DFT results

Formula  Symmetry  Functional  Remark  Result  lab value
F  P63/m  r²SCAN+D3(BJ)  doubtful: two programs disagree under rVV10  theoretical direct band gap 4.204 eV  -
NbV3O10  P1  DFT-HSE06  -  theoretical VBM–CBM gap 3.00 eV  -
LiSrSb  P63/mmc  DFT (LDA)  -  mean atomic volume 26.0 Å³ per atom  LiSrSb (Pnma): volume = 27.29 Å³/atom (diffraction)
CuC2N2S2  P-1  LDA+U  not the ground state  highest spin moment of any atom 0.482 μ_B  ordered moment = 0.3 μB (triclinic chain structure, for Cu, 1.4 K, powder neutron diffraction)
K2YTlI6  R3  DFT-r2SCAN  without LO-TO splitting  top zone-centre optical mode 151 1/cm  -
ZnAl2Se4  P-42m  TASK  -  theoretical VBM–CBM gap 3.77 eV  ZnAl2Se4 (I-4): band gap = 3.52 eV (13 K, optical energy gap)
SrCaFe4Ge4  Cmmm  DFT-HSE06  -  DOS within ~0.2 eV of E_F 0.311 states/eV per atom; spin polarisation in the vicinity of the Fermi level -1.45 %; highest spin moment of any atom 3.163 μ_B  -
MgY2Zn  Fm-3m  DFT-HSE06  without LO-TO splitting  top zone-centre optical mode 232 1/cm  -